{"compound": "ordered In0.25Ga0.75Te", "space_group": "#156", "method": "PBE+D3", "formation enthalpy [eV/atom]": -0.3}
{"compound": "ordered GaP0.75Sb0.25", "space_group": "#38", "system": "+1.5% uniaxial strain along [100], other dimensions held", "method": "GGA-PBE", "mean NN distance [Å]": 2.429, "smallest first-neighbour distance of phosphorus [Å]": 2.375, "longest P–X distance (X = first-shell neighbor) [Å]": 2.484}
{"compound": "klockmannite CuSe", "space_group": "#194", "method": "MACE-MPA-0 (machine-learned potential)", "cell volume per atom [Å³/atom]": 21, "measured": "volume 19.31 Å³/atom (diffraction)"}
{"compound": "CdPbCs2Cl6", "space_group": "#123", "system": "+1% biaxial strain in the (001) plane", "method": "GGA-PBE", "electron band mass [m0]": 0.38}
{"compound": "Si6C5Ge", "space_group": "#156", "system": "at 4.5 GPa", "method": "LDA", "average DOS within approximately ±0.4 eV of the Fermi level [states/eV per atom]": 0.139}
{"compound": "Mn5LaSr4O15", "space_group": "#12", "method": "PBE+U", "lattice constant a [Å]": 16.49, "unit-cell parameter b [Å]": 5.486, "unit-cell parameter c [Å]": 6.720, "lattice angle β of the conventional cell [deg]": 105.9}
{"compound": "Ta2NaKO6", "space_group": "#123", "method": "GGA-PBE", "C33 [GPa]": 428.9, "C44 [GPa]": 82.66, "Poisson's ratio (Voigt–Reuss–Hill average)": 0.251, "longitudinal sound speed in the polycrystalline material [km s⁻¹]": 7.154, "transverse wave speed c_T in a polycrystalline solid [km s⁻¹]": 4.124, "elastic Debye temperature θ_D [K]": 582.2}
{"compound": "WMoB4", "space_group": "P-3m1", "system": "P-3m1 order with 14% unlike pairs", "method": "GGA-PBEsol", "lattice constant a [Å]": 3.002, "unit-cell parameter c [Å]": 13.92, "mass density [g/cm^3]": 9.878, "mean NN distance [Å]": 1.932}
{"compound": "ZnV2O4", "space_group": "I41/amd", "method": "PET-OMat-S (machine-learned potential)", "remark": "doubtful; without LO-TO splitting", "highest phonon wavenumber at q = 0 (without LO–TO splitting) [cm^-1]": 634}
{"compound": "Ba3ZrTi2O9", "space_group": "P4/mmm", "system": "+3% shear strain between [110] and [001]", "method": "r²SCAN", "remark": "doubtful", "hole effective mass m_h* harmonically averaged over directions [m0]": 1.318}
{"compound": "In7Au4Sb", "space_group": "#38", "method": "GGA-PBEsol", "longest Sb–X distance (X = first-shell neighbor) [Å]": 2.855}
{"compound": "ordered CdSe0.5Te0.5", "space_group": "#160", "method": "bond-order (force field)", "cell volume per atom [Å³/atom]": 31}
{"compound": "CsCl-type MgPd", "space_group": "Pm-3m", "method": "PET-OMat-S (machine-learned potential)", "cell volume per atom [Å³/atom]": 16, "measured": "volume 15.19 Å³/atom (diffraction)"}
{"compound": "DyCo2SnGe", "space_group": "I4mm", "method": "PET-OMat-S (machine-learned potential)", "bulk modulus K [GPa]": 108}
{"compound": "BaPS3", "space_group": "#14", "method": "HSE06@PBE", "calculated band gap [eV]": 4.2, "measured": "band gap 4.3 eV (powder, 295 K, UV-vis diffuse reflectance)"}
{"compound": "α-LiSiNO", "system": "-1.2% uniaxial strain along [010]", "method": "PBE+D3", "electron band mass [m0]": 0.50}